Y3Fe5O12 (space group Ia-3d) was studied in HSEsol, where its a equals 12.258 angstrom. Measurements on Y3Fe5O12 (Ia-3d) find a = 12.38 Å (garnet, undoped).

Within RPBE, magnetite (Fe3O4) (space group Fd-3m, No. 227) is found to have a G (polycrystalline average) of 50.4 GPa, an orientation-averaged Young's modulus of 137 GPa, an orientation-averaged Poisson's ratio of 0.354, a stiffness matrix element C11 of 212 GPa, a stiffness matrix element C12 of 128 GPa and a stiffness matrix element C13 of 128 GPa. When it is measured, the shear modulus is 60.3 GPa (magnetite, inverse spinel, single crystal, VRH average from single-crystal constants, GHz ultrasonic interferometry), the Young's modulus is 219 GPa (magnetite, mineral average), the Poisson's ratio is 0.26 (magnetite, isotropic mean value for mineral), the C11 is 275 GPa (magnetite, spinel, single crystal, 298 K) and the C12 is 148.3 GPa (single crystal, gigahertz ultrasonic interferometry).

Ce1 P2 S7 Tl2 (space group P21/c, No. 14) was studied in HSEsol, where its ΔH_f equals -0.89 eV per atom.

Within HSE06+D3, 3R-LaCuO2 (remark: the highest of several in any direction) is found to have a Γ-point LO phonon wavenumber of 719 cm-1.

Within rVV10, Cu3Au-type HfRh3 is found to have an a of 3.976 angstrom. Measurements on it find a = 3.916 Å (Cu3Au type).

Within RPBE, B1 TiC is found to have an a of 4.359 angstrom. As measured, TiC (Fm-3m) has a = 4.33 Å.

farringtonite Mg3(PO4)2 (space group P21/c, No. 14) was studied in MS2, where its calculated minimum direct band gap equals 5.70 eV.

α-Bi2O2(SeO3) was studied in BLYP (remark: of the electrons alone, at long wavelengths), where its refractive index equals 2.17 and its refractive index anisotropy (Δn) equals 0.172.

Within r²SCAN+rVV10, chalcopyrite CdGeAs2 (space group I-42d, No. 122) is found to have an a of 5.956 angstrom and a unit cell dimension c of 11.243 angstrom. Experiment gives it a = 5.942 Å (chalcopyrite, X-ray diffraction).

vysotskite (PdS) (space group P42/m, No. 84) was studied in HSE06+D3, where its calculated band gap equals 0.90 eV. Experiment gives it an optical gap of 1.6 eV (at an unstated temperature).

B32 LiIn was studied in revPBE+D3, where its longitudinal elastic wave velocity equals 3.40 km s⁻¹, its speed of sound (shear) equals 1.67 km s⁻¹ and its Debye temperature T_D equals 189 K.

Ag7 P3 Pb1 S12 (space group P21/c, No. 14) was studied in HSE06+D3, where its a equals 10.667 angstrom, its length of lattice vector b equals 9.733 angstrom, its unit cell dimension c equals 20.880 angstrom and its unit cell parameter beta equals 118.72 degrees.

Within optB86b-vdW, alpha-Sm (space group R-3m, No. 166) (remark: 4f moments left out) is found to have a site-resolved spin magnetic moment of Sm of 0.00 μB. In experiments on Sm (R-3m), the ordered moment is 0.1 μB (rhombohedral, for Sm).

Within HSEsol, sphene (CaTiSiO5) (space group C2/c, No. 15) is found to have a bulk modulus K of 141 GPa. When it is measured, the bulk modulus is 131.4 GPa (titanite structure, A2/a, isothermal, high-pressure phase, fit to data above 3.6 GPa, K' fixed at 4, high-pressure X-ray diffraction).

Within vdW-DF3-opt2, Nd2Te3 (neodymium telluride) (space group Pnma, No. 62) is found to have a volume of 32.0 Å^3/atom. Measurements on it find a volume of 31.72 Å³/atom (153 K, diffraction).

EuMg2Sb2 (europium magnesium antimonide) (space group P-3m1, No. 164) was studied in GGA-PBE, where its site-resolved spin magnetic moment of Eu equals 6.87 μB.

HoVO4 (space group I41/amd) was studied in revPBE+D3, where its ΔH_f equals -2.94 eV per atom.

Within r²SCAN, Bi2 Cl3 Cs3 I6 (space group P-3m1, No. 164) is found to have an a of 8.342 angstrom and a unit cell dimension c of 10.123 angstrom. When it is measured, a = 8.244, c = 10.034 Å (trigonal layered <111> halide perovskite, 300 K, synchrotron powder XRD refinement).

Within r²SCAN+D3, hcp Hf (space group P63/mmc) is found to have a stiffness matrix element C33 of 208 GPa, a stiffness matrix element C44 of 61.5 GPa and a stiffness matrix element C66 of 61.3 GPa. In the lab, Hf (P63/mmc) shows a C33 of 196.9 GPa (single crystal, 298 K), a C44 of 55.7 GPa (hcp, 298 K) and a C66 of 52 GPa (single crystal, 298 K).

Cs1 La1 O12 P4 (space group P21, No. 4) (geometry optimized with r2SCAN) was studied in r²SCAN with independent particles and HSE06's gap, where absorption reaches 1 per μm, where its calculated optical energy gap equals 7.18 eV.

Within BEEF-vdW, In4Te3 (indium telluride) (space group Pnnm, No. 58) is found to have a volume of 35.4 Å^3/atom. When it is measured, the volume is 31.62 Å³/atom (diffraction).

Within vdW-DF2, orthorhombic BeSiN2 (space group Pna21, No. 33) is found to have an a of 5.043 angstrom, a length of lattice vector b of 5.825 angstrom and a unit cell dimension c of 4.753 angstrom. As measured, BeSiN2 (Pna21) has a = 2.869, c = 4.668 Å (mean value; basic cell, superstructure ignored, on the paper's own axes).

Within HSE06+D3, 1T-ZrS2 (space group P-3m1, No. 164) is found to have a calculated minimum direct band gap of 2.21 eV.

Within LDA, LaFe4Sb12 (space group Im-3) is found to have a G (polycrystalline average) of 64.1 GPa, an orientation-averaged Young's modulus of 160 GPa, an orientation-averaged Poisson's ratio of 0.250, a stiffness matrix element C11 of 230 GPa, a stiffness matrix element C12 of 45.2 GPa and a stiffness matrix element C13 of 45.2 GPa. Experiment gives it a shear modulus of 57 GPa (skutterudite, 298 K, 99% dense), a Young's modulus of 141 GPa (ultrasound and nanoindentation) and a Poisson's ratio of 0.23 (skutterudite, 298 K, 99% dense).

Within vdW-DF3-opt2, zircon-type LuVO4 (remark: without LO-TO splitting) is found to have a maximum zone-center phonon frequency (no LO-TO splitting) of 900 cm-1. In the lab, it shows a highest zone-centre phonon of 901 cm⁻¹ (Raman).

tolbachite (CuCl2) was studied in optB86b-vdW, where its a equals 6.883 angstrom, its length of lattice vector b equals 3.296 angstrom, its unit cell dimension c equals 6.638 angstrom and its unit cell parameter beta equals 120.87 degrees. Experiment gives CuCl2 (C2/m) a = 6.897, b = 3.296, c = 6.816 Å (monoclinic layered, 293 K, x-ray powder diffraction, on the paper's own axes).

B1 Fe1 O4 Pb1 (space group Pnma, No. 62) was studied in rVV10, where its bulk modulus K equals 80 GPa.

Within B3LYP, rock-salt RbF (space group Fm-3m, No. 225) is found to have a bulk modulus K of 26 GPa. In experiments on it, the bulk modulus is 27.7 GPa.

spinel CdFe2O4 was studied in revTPSS, where its volume equals 11.8 Å^3/atom.

CaB3O3(OH)5·4H2O (space group P21/c) was studied in B3LYP, where its calculated minimum direct band gap equals 6.92 eV.

Within LAK, TlBiS2 (thallium bismuth sulfide) (space group R-3m, No. 166) is found to have an a of 4.210 angstrom and a unit cell dimension c of 22.797 angstrom. When it is measured, a = 4.1, c = 21.9 Å (x-ray diffraction).

Ba3 Gd2 P4 S16 (space group Pbcn, No. 60) was studied in rVV10 (remark: in its own antiferromagnetic order), where its magnetic moment equals 0.00 μB/atom.